{"compound": "trigonal Zn2AuY3(11-20) slab", "space_group": "P-3m1", "system": "12.5 Å film", "method": "HSE", "electron work function [eV]": 3.57}
{"compound": "rhombohedral K3B6O10Cl (KBOC)", "space_group": "R3m", "system": "neutral Vac_K defect, 60-atom cell", "method": "GGA-PBEsol", "remark": "doubtful: the cell isn't fully relaxed", "total magnetization of the cell [μB]": 0.095, "maximum site-projected spin moment [μB]": 0.152}
{"compound": "Mo3GeSi5", "space_group": "Imm2", "system": "(010) surface, 14.4 Å film", "method": "HSE", "theoretical Eg [eV]": 0.00}
{"compound": "orthorhombic AgNCO", "space_group": "Cmcm", "system": "neutral N_C defect, 32-atom cell", "experiment": "undoped AgNCO (Cmcm): optical gap 4.0 eV (optical)", "method": "HSE06+D3(BJ)", "theoretical largest gap near EF [eV]": 3.207, "theoretical highest occupied to lowest unoccupied eigenvalue gap [eV]": 0.000}
{"compound": "cubic CdCu3Fe4O12", "space_group": "Im-3", "system": "neutral Vac_Fe defect, 40-atom cell", "method": "r²SCAN", "density of electronic states g(E) within roughly 0.4 eV on either side of the Fermi level [states/eV per atom]": 0.238, "spin polarization near EF [%]": -39.85, "total magnetization of the cell [μB]": 22.19, "maximum site-projected spin moment [μB]": 3.836}
{"compound": "tetragonal InAsS4", "space_group": "I-4", "system": "Zn_In defect, 1 in 5", "method": "TM", "remark": "doubtful: the moment doesn't fit the electron count, so bands are partly filled on this k-mesh", "theoretical largest gap near EF [eV]": 2.040, "theoretical highest occupied to lowest unoccupied eigenvalue gap [eV]": 0.000}
{"compound": "PaCl4 (protactinium tetrachloride)", "system": "(001) film, about 8 Å thick, with I for the outermost Cl", "method": "HISS", "net magnetic moment μ [Bohr magnetons per atom]": 0.20}
{"compound": "trigonal Zr3C2N", "space_group": "P-3m1", "method": "GGA-PBEsol", "density of electronic states g(E) within roughly 0.2 eV on either side of the Fermi level [states/eV per atom]": 0.181, "G_VRH [GPa]": 183.4, "isotropic Young's modulus in the Voigt–Reuss–Hill (VRH) scheme [GPa]": 440.7, "stiffness matrix element C11 [GPa]": 487.4, "stiffness matrix element C12 [GPa]": 123.0, "stiffness matrix element C13 [GPa]": 131.3}
{"compound": "Al4HfZr2C6", "space_group": "R-3m", "system": "(0001) surface, 16.3 Å film", "method": "GGA-PBEsol", "surface formation energy [J/m2]": 1.20}
{"compound": "rhombohedral Ga3In2AsSb4(11-20) slab", "space_group": "R3m", "system": "6.6 Å film", "method": "GGA-PBEsol", "surface formation energy [J/m2]": 0.53}
{"compound": "tetragonal VO (vanadium monoxide)", "space_group": "P4/nmm", "system": "(100) facet, 4.2 Å film", "method": "HISS", "remark": "doubtful", "electron work function [eV]": 3.53}
{"compound": "MnB", "space_group": "Cmcm", "system": "(100) surface, 8.7 Å film", "method": "GGA-PBEsol", "density of electronic states g(E) within roughly 0.2 eV on either side of the Fermi level [states/eV per atom]": 0.710, "spin polarization near EF [%]": 9.27, "maximum site-projected spin moment [μB]": 2.468}
{"compound": "Pd5Al6", "space_group": "C2/m", "system": "neutral Pd vacancy (site 1 of 3), 33-atom cell, Al-rich", "method": "GGA-PBEsol", "formation enthalpy [eV]": 0.48}
{"compound": "orthorhombic Al6Au2Pd(100) slab", "space_group": "Immm", "system": "4.2 Å film", "method": "r2SCAN+SOC", "surface formation energy [J/m2]": 1.33}
{"compound": "orthorhombic InAl3Ba6O12", "space_group": "Amm2", "method": "r²SCAN", "harmonic mean of the directional hole effective masses [mₑ]": 1.370}
{"compound": "CuCo2Ti3", "system": "(110) film, about 8 Å thick, with Ir for the outermost Co", "method": "GGA-PBEsol", "density of electronic states g(E) within roughly 0.2 eV on either side of the Fermi level [states/eV per atom]": 1.026, "spin polarization near EF [%]": 7.55}
{"compound": "tetragonal Bi2Hg4KAs", "space_group": "P4/mmm", "method": "HSE", "density of electronic states g(E) within roughly 0.4 eV on either side of the Fermi level [states/eV per atom]": 0.315}
{"compound": "orthorhombic Cd3Se2Te", "space_group": "Imm2", "method": "PET-OMat-S (machine-learned potential)", "volume per atom [A^3/atom]": 31.9}
{"compound": "orthorhombic ZnCdS2", "space_group": "Pmc2_1", "method": "HISS", "theoretical Eg [eV]": 3.10}
{"compound": "SrO6Br2", "space_group": "Cc", "system": "N substituting for O (site 6 of 6), 1 in 24", "method": "r²SCAN", "total magnetization of the cell [μB]": 0.999, "maximum site-projected spin moment [μB]": 0.602}
{"compound": "orthorhombic Co2Ge (dicobalt germanide)", "space_group": "Pnma", "method": "r²SCAN", "remark": "doubtful", "E_form [eV per atom]": -0.01}
{"compound": "Sc2RuZn2", "space_group": "I4/mmm", "system": "(101) surface, 6.3 Å film", "method": "HSE12s", "density of electronic states g(E) within roughly 0.2 eV on either side of the Fermi level [states/eV per atom]": 0.608}
{"compound": "orthorhombic Cu3SrO4", "space_group": "Cmmm", "system": "In_Cu defect (site 1 of 2), 1 in 12", "method": "r²SCAN", "remark": "doubtful", "total magnetization of the cell [μB]": 4.056}
{"compound": "tetragonal SrGa2O4 (strontium gallate)", "space_group": "I-42d", "system": "neutral Vac_O defect, 28-atom cell, from the pure elements", "method": "r²SCAN", "formation enthalpy [eV]": 4.74}
{"compound": "trigonal FeRaLiF6", "space_group": "P312", "method": "GGA-PBEsol", "G_VRH [GPa]": 19.60, "isotropic Young's modulus in the Voigt–Reuss–Hill (VRH) scheme [GPa]": 51.72, "stiffness matrix element C11 [GPa]": 73.73, "stiffness matrix element C12 [GPa]": 33.97, "stiffness matrix element C13 [GPa]": 34.27, "stiffness matrix element C33 [GPa]": 77.04}
{"compound": "orthorhombic NiPt5Fe6(001) slab", "space_group": "Immm", "system": "11.2 Å film", "method": "GGA-PBEsol", "surface formation energy [J/m2]": 2.47}
{"compound": "rhombohedral Ni3Mg2As", "space_group": "R-3m", "system": "neutral Vac_Ni defect, 24-atom cell, from the pure elements", "method": "r²SCAN", "formation enthalpy [eV]": 1.10}
{"compound": "hexagonal Co3Ta(0001) slab", "space_group": "P6_3/mmc", "system": "10.3 Å film", "method": "HSE", "theoretical Eg [eV]": 0.00}
{"compound": "CdHg4SSe4", "space_group": "Imm2", "system": "neutral Se vacancy (site 3 of 4), 30-atom cell", "method": "GGA-PBEsol", "theoretical largest gap near EF [eV]": 0.503, "theoretical highest occupied to lowest unoccupied eigenvalue gap [eV]": 0.503}
{"compound": "rh-indium oxide(11-20) slab", "system": "8.3 Å film", "experiment": "In2O3 (Ia-3): ionisation energy 8.15 eV", "method": "r²SCAN", "ionization energy [eV]": 6.82}
{"compound": "Sr2Mn2SnO8", "space_group": "C2/m", "system": "(110) surface, 15.5 Å film", "method": "HSE", "surface formation energy [J/m2]": 0.80}
{"compound": "orthorhombic Ga5Ge(010) slab", "space_group": "Cmmm", "system": "11.9 Å film", "method": "HSE", "remark": "doubtful: it includes the strain energy of another functional's geometry", "surface formation energy [J/m2]": 0.54}